## GaSe (Pnnm, #58)
MN12-SX results
strong optical absorption onset E_onset at 10 μm⁻¹: 2.587 eV
reflectance R at λ = 589 nm: 33.99 %
refractive index at 589 nm: 3.796
extinction coefficient k at 589 nm: 0.000
refractive index at 193 nm: 1.748
extinction coefficient k at 193 nm: 2.535
measured: GaSe (phase not stated): refractive index 2.75 (single crystal, at 1547 nm)

## Au2HgSiSTe3 (Cm, #8)
PBEsol results
mean Au-site bond distance (CN = 4): 2.680 angstrom

## NbW4Mo5 (P4/mmm, #123)
MACE-MPA-0 (machine-learned potential) results
cell volume per atom: 16 Å³/atom

## Fe3Co2PtNi2 (Fmmm, #69)
EAM (force field) results
G_VRH: 49.26 GPa
Hill Young's modulus EH: 134.7 GPa
Poisson's ratio (Hill): 0.367
longitudinal wave speed cL in a polycrystal: 4.629 km s⁻¹
transverse wave speed cT in a polycrystalline solid: 2.121 km s⁻¹
Debye temperature derived from elastic moduli: 316.8 K

## La5Sc3Sb8 (R-3m, #166)
PET-OMAD-S+D3(BJ) (machine-learned potential) results
ΔEf: -1.0 eV atom⁻¹

## C10H8N2 (P21/c), +1% uniaxial strain along [001]
non-SCC DFTB+LJ (tight binding) results
theoretical direct gap Eg,dir: 4.028 eV

## CoPt2Cu2 (P-3m1), +2.4% uniaxial strain along [0001]
LDA results
theoretical band gap: 0.0 eV

## Mn2FeAs (F-43m), +1% biaxial strain in the (110) plane
PBEsol+DMFT results
highest long-lived on-site d-electron moment in the paramagnetic (PM) phase: 2.807 μ_B
largest instantaneous d-shell moment m_inst: 3.104 μ_B

## Rh2MnIn (P4/mmm)
r²SCAN results
B0: 174 GPa

## AgBiTe2 (P4/mmm, #123)
PBEsol results
cell volume per atom: 28 Å³/atom
measured: AgBiTe2 (P-3m1): volume 29.89 Å³/atom (diffraction)

## MoRhCo6 (P4/mmm, #123)
OFR2 results
ΔEf: 0.1 eV atom⁻¹

## Hf3Zr2NbN6 (P3m1, #156)
PET-OMAD-S (machine-learned potential) results
G_VRH: 145.0 GPa
Hill Young's modulus EH: 364.2 GPa
elastic stiffness c11: 451.3 GPa
elastic stiffness c12: 155.8 GPa
elastic stiffness c13: 139.2 GPa
elastic stiffness c33: 465.3 GPa

## Ni5Al (Pmmn, #59)
r²SCAN results
longitudinal wave speed cL in a polycrystal: 6.343 km s⁻¹
transverse wave speed cT in a polycrystalline solid: 3.395 km s⁻¹
Debye temperature derived from elastic moduli: 510.4 K

## WTi2Si3 (Amm2)
r²SCAN results
lattice parameter a: 3.464 angstrom
cell length b: 3.934 angstrom
unit-cell edge length c: 12.60 angstrom
density: 7.034 g/cm3
mean nearest-neighbor separation: 2.618 angstrom

## fluorite-type PtAl2 (Fm-3m), +1% uniaxial strain along [111]
BEEF-vdW results
density of states N(E) averaged over approximately EF ± 0.2 eV: 0.401 states/eV per atom
Fermi-surface average of vF: 9.895 10⁵ m/s
ΔE vs. the undeformed cell: 0.831 meV atom⁻¹
uniaxial normal stress (compression negative): 1.322 GPa

## CsMgIrCl6 (P312, #149)
HSE06 results
remark: doubtful: it includes the strain energy of another functional's geometry
ΔEf: -1.5 eV atom⁻¹